[PBE+D3(BJ)] ScSb3Se2Te4 (R3m): formation energy = -0.47 eV atom⁻¹
[DFT-LDA] ordered Sc0.8In0.2N (Immm, no. 71), +0.8% biaxial strain in the (010) plane: mean atomic volume = 11.4 A^3/atom
[GLLB-SC] monoclinic WZnO4, -0.75% uniaxial strain along [100]: computed direct gap E_g,dir = 4.783 eV
[r2SCAN+rVV10] HfCSi4N8 (Pm) (remark: doubtful: it includes the strain energy of another functional's geometry): formation energy = -0.81 eV atom⁻¹
[GGA-PBEsol] ordered NaMg0.5Zn0.5As (P-4m2, no. 115): frequency of the lowest Γ-point optical mode (negative values denote imaginary frequencies) = 98.69 1/cm
[GGA-PBEsol] ordered In0.5Al0.5P0.5As0.5 (Pmm2, no. 25), -3% biaxial strain in the (001) plane (remark: doubtful): mean electronic dielectric constant ε_∞ = 10.54, static refractive index n(0) averaged over directions = 3.247
[HSE06@PBE] CaFCl (P63/mmc, no. 194), +1.5% uniaxial strain along [1-100], other dimensions held: computed direct gap E_g,dir = 7.119 eV
[GGA-PBE] NbAlSr2O6 (P4/mmm, no. 123), -0.75% uniaxial strain along [100]: directionally averaged hole effective mass (harmonic mean) = 1.253 mₑ, strain energy E_s = 0.664 meV per atom, uniaxial stress (tension positive) = -2.362 GPa
[PET-OMat-S (machine-learned potential)] AgAl2Sr (P4/mmm, no. 123): frequency of the lowest Γ-point optical mode (negative values denote imaginary frequencies) = 82.27 1/cm
[GGA-PBE] BiSbTe4 (C2/m, no. 12): mean atomic volume = 34.3 A^3/atom
[GGA-PBE] ZnMnTe2 (R3m, no. 160) (remark: not the ground state): net spin moment = 1.23 μB per atom
[GGA-PBEsol] ordered Cd0.5Hg0.5S0.5Se0.5 (P3m1, no. 156) (remark: without LO-TO splitting): ω_max(Γ) = 257 1/cm
[TPSS] SnBa (Cmcm, no. 63): DOS within ~0.2 eV of E_F = 0.416 states/eV per atom
[HSEsol] TiZnO3 (Pna21, no. 33), +3% biaxial strain in the (001) plane, other dimensions held: computed direct gap E_g,dir = 4.414 eV; vs experimental value: unstrained TiZnO3 (R-3): band gap = 3.1 eV
[MACE-MPA-0 (machine-learned potential)] In6P5N (P31m, no. 157): single-crystal elastic constant C44 = 24.46 GPa, Voigt-Reuss-Hill Poisson ratio ν_VRH = 0.327, Vickers hardness (empirical model) = 4.215 GPa, speed of sound (longitudinal, polycrystalline) = 4.712 km/s, transverse sound velocity v_t of the polycrystalline aggregate = 2.389 km/s, Debye temperature derived from elastic moduli = 275.4 K
[GGA-PBEsol] ordered AlP0.5Sb0.5 (P3m1, no. 156), -3% uniaxial strain along [11-20]: unit-cell parameter a = 4.095 Å, c-axis lattice parameter = 6.804 Å, theoretical density = 3.547 g cm⁻³, mean NN distance = 2.439 Å, shortest Sb–X distance (X in the first shell) = 2.577 Å, distance from Sb to its farthest first-shell neighbor = 2.659 Å
[GGA-PBEsol] PbSnSeTe (R3m), -3.6% biaxial strain in the (0001) plane (remark: without LO-TO splitting): ω_max(Γ) = 127 1/cm
[GGA-PBE] CrScO3 (R3c, no. 161), spins alternating (10-10) planes: largest single-site spin moment (m_max) = 2.684 Bohr magnetons, energy relative to the FM-initialized state = -8.39 meV per Cr atom; vs experimental value: CrScO3 (Pnma): ordered moment = 2.7 μB (for Cr, at 1.5 K, by neutron diffraction, on a powder)
[MS2] RuNi2Ge (Fm-3m, no. 225) (remark: doubtful): net spin moment = 0.18 μB per atom
[DFT-LDA] Zr3Si5C8 (P3m1, no. 156), +1% uniaxial strain along [0001]: computed direct gap E_g,dir = 0.733 eV
[MACE-MPA-0 (machine-learned potential)] ordered Ba0.5Sr0.5GeS3 (P-6m2, no. 187): formation energy = -0.89 eV atom⁻¹
[PET-OMat-S (machine-learned potential)] LiMgP (P4/nmm) (remark: without LO-TO splitting): ω_max(Γ) = 388 1/cm
[GGA-PBE] ordered Ge0.625Sn0.375 (P3m1, no. 156), -1% biaxial strain in the (11-20) plane: DOS within ~0.2 eV of E_F = 0.067 states/eV per atom, strain energy E_s = 2.058 meV per atom, mean in-plane stress σ_∥ (positive = tensile) = -1.079 GPa
[GGA-PBEsol] TiGeO4 (Cmmm, no. 65), on the lattice of SnGeO4: Voigt–Reuss–Hill shear modulus = 106.7 GPa, isotropic Young's modulus in the Voigt–Reuss–Hill (VRH) scheme = 261.4 GPa
[GGA-PBEsol] L10 GaMn, spins alternating (100) planes: theoretical density = 8.006 g cm⁻³, mean NN distance = 2.610 Å
[MACE-MPA-0+D3(BJ) (machine-learned potential)] Y2GeSiO7 (Cm, no. 8): Voigt–Reuss–Hill shear modulus = 49.53 GPa, isotropic Young's modulus in the Voigt–Reuss–Hill (VRH) scheme = 131.6 GPa
[GGA-PBE] ZrLi8O6 (R-3, no. 148): unit-cell parameter a = 5.508 Å, c-axis lattice parameter = 15.57 Å, theoretical density = 2.957 g cm⁻³, mean NN distance = 1.944 Å; vs experimental value: density = 2.99 g/cm³
[GGA-PBEsol] Ru4Mn (R-3m, no. 166): theoretical density = 11.86 g cm⁻³, mean NN distance = 2.578 Å, unit-cell parameter a = 2.639 Å, c-axis lattice parameter = 32.01 Å, mean distance d_avg of the 12 nearest atoms from the Ru site = 2.641 Å
[HSE06@PBE] defect chalcopyrite Ga2HgSe4 (I-4, no. 82), -1.5% uniaxial strain along [001]: computed direct gap E_g,dir = 1.805 eV; vs experimental value: unstrained Ga2HgSe4 (thiogallate, I-4): smallest direct gap = 1.95 eV (300 K, optical)
[GGA-PBE] AlNi6Ge (P4/mmm, no. 123), +3.6% shear strain between [001] and [110]: net spin moment = 0.11 μB per atom
[revPBE] InGaAlN3 (Cm): electron effective mass m* = 0.16 mₑ
[PET-OMAD-S (machine-learned potential)] double perovskite NbYBa2O6, -1% biaxial strain in the (111) plane: mean atomic volume = 14.7 A^3/atom; vs experimental value: unstrained NbYBa2O6 (Fm-3m): volume = 14.99 Å³/atom (diffraction)